## Rb2MgZnF6 (space group P4/mmm, #123), under biaxial strain of +0.75% in the (001) plane
DFT (PBEsol) results
energy relative to the unstrained cell: 0.472 meV/atom

## BiAgO2 (space group R-3m, #166)
DFT (PBEsol) results
lowest optical phonon at the zone centre (negative if imaginary): 47.42 cm⁻¹
mean electronic relative permittivity: 6.659
long-wavelength refractive index (mean over directions): 2.581
birefringence (extraordinary less ordinary index): -0.307

## cubic perovskite CaHfO3 (space group Pm-3m)
CHGNet 0.3.0 (machine-learned potential) results
lowest optical phonon at the zone centre (negative if imaginary): -98.46 cm⁻¹

## Si4CGe3 (space group Amm2, #38)
DFT (PBE) results
volume: 18.8 Å³ per atom

## BiAlO3 (space group R3m, #160), at 7.5 GPa
DFT (PBEsol) results
computed smallest direct gap: 2.671 eV

## MnPS4 (space group C2/m, #12)
rVV10 results
computed band gap: 0.00 eV

## PdAl (space group R-3m, #166)
DFT (PBEsol) results
computed band gap: 0.00 eV

## Mg3SSeTe (space group P3m1, #156)
DFT (PBEsol) results
remark: without LO-TO splitting
highest zone-center phonon: 365 cm⁻¹

## ZrSe2 (zirconium diselenide) (space group P-3m1, #164)
GFN1-xTB (tight binding) results
remark: doubtful: it relaxed to a cell whose proportions differ from the given one's by over 8%
volume: 24.4 Å³ per atom

## SrAg2Si2 (space group I4/mmm, #139), under biaxial strain of +3% in the (001) plane
DFT (PBEsol) results
volume: 20.2 Å³ per atom
experimental value: unstrained SrAg2Si2 (I4/mmm): volume = 20.11 Å³/atom (diffraction)

## AgCu2Sn (space group Pm, #6)
PET-OMAD-S (machine-learned potential) results
bulk modulus: 105 GPa

## ScIn3 (space group Pm-3m, #221), in the LaIn3 lattice
DFT (PBEsol) results
remark: doubtful
density of states within about 0.2 eV of the Fermi level: 0.515 states/eV per atom

## Cd2SeS (space group Pmn21), +1% biaxial strain in the (001) plane
DFT (PBE) results
computed smallest direct gap: 0.673 eV

## Al6Se5S, 2D form
HSE06@PBE results
electron affinity: 3.61 eV

## beta-indium monoselenide, under biaxial strain of +1.6% in the (0001) plane
PBE+D3(BJ) results
lattice constant a: 4.098 Å
lattice constant c: 16.59 Å
density: 5.337 g/cm³
mean distance to the nearest neighbour: 2.676 Å
shortest distance from Se to its first shell of neighbours: 2.676 Å
longest distance from Se to its first shell of neighbours: 2.676 Å
experimental value: unstrained InSe (P63/mmc): a = 4.005, c = 16.64 Å; unstrained InSe (hexagonal, P63/mmc): density = 5.55 g/cm³

## In8Te2Se5S, 2D form, uniaxial ΔL/L_0 = +1.5% along the in-plane direction orthogonal to a shortest lattice vector
MACE-MPA-0 (machine-learned potential) results
energy relative to the unstrained cell: 1.146 meV/atom
uniaxial stress, positive in tension: 0.657 N/m

## BaAl2ZrO6 (space group P4/mmm), at 10 GPa
HSE06@PBE results
computed smallest direct gap: 4.116 eV

## Ga3NAs2 (space group I-4m2, #119)
CHGNet 0.3.0+D3(BJ) (machine-learned potential) results
remark: without LO-TO splitting
highest zone-center phonon: 260 cm⁻¹

## hcp tantalum (space group P63/mmc, #194)
DFT (PBEsol) results
density: 16.58 g/cm³
mean distance to the nearest neighbour: 2.866 Å
lattice constant a: 2.866 Å
lattice constant c: 5.093 Å
shortest distance from Ta to another atom: 2.866 Å
experimental value: Ta (cubic, Im-3m): density = 16.6 g/cm³

## Ta3Ge5 (space group Pmmm, #47)
PET-OMat-S (machine-learned potential) results
volume: 17.1 Å³ per atom

## GaBAsP (space group R3m, #160)
HSE06@PBE results
computed smallest direct gap: 2.009 eV

## rock-salt potassium bromide, at 3 GPa
rSCAN results
hole mass (harmonic mean over directions): 1.134 m_e

## BaSrNiO3 (space group Imm2, #44)
DFT (PBEsol) results
formation energy: -2.12 eV per atom

## BaTiO3 (barium titanate) (space group Amm2, #38)
DFT (PBE) results
lattice constant a: 3.977 Å
lattice constant b: 5.798 Å
lattice constant c: 5.851 Å
density: 5.740 g/cm³
mean distance to the nearest neighbour: 2.066 Å
shortest distance from Ti to its first shell of neighbours: 1.846 Å
experimental value: a = 3.983, b = 5.675, c = 5.692 Å (neutron diffraction, on the paper's own axes); BaTiO3 (perovskite, P4mm): density = 6.02 g/cm³

## ScGaAl2Sb4 (space group Cm)
DFT (PBE) results
formation energy: -0.19 eV per atom

## GaAlO3 (space group R3)
DFT-LDA results
computed band gap: 3.52 eV
experimental value: GaAlO3 (alloy, R-3c): band gap = 6.45 eV (film, XPS energy-loss onset)

## GdIr2Cd2Al8 (space group Cmcm, #63)
PBE+U results
magnetic moment: 0.00 μB per atom

## InGaAs2 (space group P3m1), on the lattice of InGaP2
hybrid DFT (HSE06) results
computed band gap: 0.87 eV
experimental value: Ga0.5In0.5As (alloy, F-43m): band gap = 0.72 eV (polycrystal, 300 K, direct, n = 5e16 to 2.5e18 cm-3, photoconductivity)

## HfZrSSe3 (space group P3m1), -1.5% biaxial strain in the (0001) plane
PBE+D3(BJ) results
remark: without LO-TO splitting
highest zone-center phonon: 324 cm⁻¹

## YAl3B2N6 (space group Cm, #8)
DFT (PBEsol) results
computed band gap: 0.92 eV

## Fe7Co4Ni3 (space group P4mm, #99)
MACE-MPA-0 (machine-learned potential) results
formation energy: 0.00 eV per atom

## YB3O6 (yttrium metaborate) (space group Ibam, #72), under biaxial strain of +2.4% in the (100) plane
PET-OMat-S (machine-learned potential) results
energy relative to the unstrained cell: 12.41 meV/atom
mean in-plane stress, positive in tension: 7.825 GPa